Calculated properties

We ran PBEsol on Li$_{2}$GeO$_{3}$ in Cmc2$_{1}$, orthorhombic and found that its calculated lowest direct band-gap energy E$_{dir}$ is 3.797 eV. When Li2GeO3 (Cmc21) is measured, the optical gap is 6.0 eV.